Calculated properties

orthorhombic HfAuN (100) in Pmmn, 9.2 Å slab / PBEsol / surface energy: 1.71 J/m^2
monoclinic Ba$_3$In$_2$P$_4$ in C2/c, Si on the P site (site 1 of 2), substituted fraction x = 1/16 / PBEsol / energy of substitution: 1.95 eV
MoO3-II in P21/m / HSE06 / theoretical VBM–CBM gap: 3.23 eV [expt.: MoO3 (orthorhombic alpha-MoO3, Pnma): band gap 3.2 eV]
monoclinic CsCrP$_2$S$_7$ in C2, N on the S site (site 4 of 4), substituted fraction x = 1/28 / PBEsol / total magnetic moment per cell: 11 Bohr magnetons
triclinic ordered In$_{0.1}$Al$_{0.9}$Sb in P1, Ti on the Al site (site 9 of 9), substituted fraction x = 1/18 / PBEsol / energy of substitution: 1.13 eV
ScNi4Au in F-43m, Zn substituting for Ni, 25% Zn / HSEsol / N(E) within ~0.4 eV of E$_F$: 0.398 states/eV per atom
aluminum, slab cut parallel to the (10$\bar{1}$1) plane, ~11 Å thick, outermost Al replaced by In / PBEsol / work function φ: 4.04 eV
orthorhombic ordered In$_{0.75}$Al$_{0.25}$Sb$_{0.5}$As$_{0.5}$ in Amm2 / MS-PBEl / average volume per atom: 30.7 Å3/atom
rhombohedral Li$_4$ZnN$_2$ in R$\bar{3}$m / PET-OMAD-S+D3(BJ) (machine-learned potential) (remark: without LO-TO splitting) / maximum zone-center phonon frequency (no LO-TO splitting): 729 cm-1
hexagonal ordered ScTe$_{0.5}$Se$_{0.5}$ in P$\bar{6}$m2, neutral Sc vacancy, calculated in a cell of 36 atoms / r²SCAN / N(E) within ~0.4 eV of E$_F$: 0.652 states/eV per atom
monoclinic FeCo$_2$ (001) in C2/m, 15.8 Å slab / PBEsol / mean NN distance: 2.359 angstrom / distance between the top and bottom atomic planes of the slab: 14.89 angstrom / smallest interatomic separation: 2.284 angstrom
rhombohedral V$_2$Te$_3$ in R$\bar{3}$c, neutral vanadium vacancy, Te-rich limit, 30-atom supercell / PBEsol / E$_f$: 0.10 eV
Mg$_2$Zr$_2$Zn, slab cut parallel to the (001) plane, ~10 Å thick, indexed on the ordered crystal's axes, outermost Mg replaced by Cd / optB88-vdW / work function φ: 3.87 eV
tetragonal CaPd$_2$In$_7$ (100) in I4/mmm, 6.9 Å slab / r2SCAN+SOC / work function φ: 3.98 eV
half-Heusler ZrPdGe (110), 8.6 Å slab / r²SCAN / VBM depth below vacuum: 3.88 eV
monoclinic Hf$_3$V$_8$Mo in Cm, neutral vanadium vacancy (site 2 of 4), 36-atom supercell, elemental reference states / r2SCAN+SOC (remark: doubtful: it includes the strain energy of another functional's geometry) / E$_f$: 2.41 eV